DFT results

r²SCAN run on (10-10) hexagonal Ru5Ta surface (#189), 12.3 Å film finished: surface formation energy = 3.11 J/m^2
LDA run on cubic TiCu3LiTe4 (#215), point defect V_Cu[0], 36-atom cell finished: computed largest gap near E_F = 0.940 eV, computed HOMO-LUMO energy gap ΔE_HL = 0.000 eV; vs experiment: undoped TiCu3LiTe4 (P-43m): band gap = 1.34 eV (powder, diffuse reflectance)
r²SCAN run on Y4C5 (Pbam), Hf substituting for Y (5-fold site), 1 in 16 finished: substitution energy = -0.44 eV
LDA run on monoclinic TiMn2S4 (#12) finished: mean density of states in a window of roughly ±0.2 eV centred on E_F = 0.696 states/eV per atom, spin polarization near E_F = -14.35 %, largest on-site spin moment = 2.900 μB
mBJ run on monoclinic V2HgZnO7 (#5) finished: absorption edge at α = 10 μm⁻¹ = 3.460 eV, reflectivity R(λ = 589 nm) = 15.02 %, real refractive index (589 nm) = 2.266, optical constant k at λ = 589 nm = 0.000, real refractive index (193 nm) = 1.842, optical constant k at λ = 193 nm = 1.408
HSEsol run on rhombohedral SnSb2Te4 (#166) finished: computed largest gap near E_F = 0.489 eV, computed HOMO-LUMO energy gap ΔE_HL = 0.489 eV
optB86b-vdW run on In3PdIr2Mg3, (10-10)-cut slab, about 13 Å thick (on the ordered crystal's own axes) finished: work function = 4.27 eV
PBEsol run on Heusler NbCo2Al (Fm-3m), Ag substituting for Nb, 1 in 8 finished: substitution energy = 1.49 eV
PBEsol run on hexagonal diamond Si (P63/mmc), Nb substituting for Si, 1 in 36 finished: total magnetic moment per cell = 0.999 μB, largest on-site spin moment = 0.559 μB
HSE06 run on rhombohedral La2AsTe (#166), point defect V_As[0], 28-atom cell, from the pure elements (remark: doubtful: it includes the strain energy of another functional's geometry) finished: formation enthalpy = 4.37 eV
LDA run on (110) tetragonal Pd3FeTi4 surface (#123), 10.0 Å film finished: mean density of states in a window of roughly ±0.2 eV centred on E_F = 1.067 states/eV per atom
LDA run on rhombohedral Ga7P3As4 (#146) finished: computed largest gap near E_F = 0.874 eV, computed HOMO-LUMO energy gap ΔE_HL = 0.874 eV
HSE06 run on tetragonal SnIn2AgAu2 (#115), point defect Ni_Au, 1 in 8 finished: mean density of states in a window of roughly ±0.4 eV centred on E_F = 0.327 states/eV per atom
r²SCAN run on hexagonal yttrium indate (YInO3) (#185), point defect Ca_Y (site 2 of 2), 1 in 6 finished: cell length a = 6.315 Å, lattice parameter c = 12.28 Å, ⟨d⟩ from the doped site to its 7 NNs = 2.449 Å, volume change per atom = 0.587 %
PBEsol run on tetragonal FeLaCN (#129) finished: mean atomic volume = 11.9 A^3/atom
PET-OMAD-S (machine-learned potential) run on RbCdBiCl6 (P312) finished: formation energy = -1.30 eV atom⁻¹